Computed values

GGA-PBEsol run on fcc Ti finished: bulk modulus K = 114 GPa; vs measured: Ti (α (hcp), P63/mmc): bulk modulus = 108.4 GPa (293 K)
GGA-PBEsol run on TiNbAl₂ in I4̄m2 finished: bulk modulus K = 136 GPa
GGA-PBEsol run on Ca₂As in I4/mmm finished: bulk modulus K = 41 GPa
GGA-PBEsol run on HfZr₂AlN₄ in I4̄m2 finished: bulk modulus K = 263 GPa
GGA-PBEsol run on zinc blende BeSe, under 20 GPa finished: bulk modulus K = 151 GPa; vs measured: BeSe (zinc blende (B3), F-43m) at ambient pressure: bulk modulus = 92.2 GPa (powder, 300 K)
PET-OMAD-S (machine-learned potential) run on cubic BaF₂ finished: bulk modulus K = 63 GPa; vs measured: bulk modulus = 57 GPa (cubic, 293 K, polycrystal average from single-crystal data)
PET-OMat-S (machine-learned potential) run on BeZnS₂ in P4̄m2 finished: bulk modulus K = 80 GPa
GGA-PBEsol run on B1 TaC, under 2 GPa finished: bulk modulus K = 356 GPa; vs measured: TaC (Fm-3m) at ambient pressure: bulk modulus = 330 GPa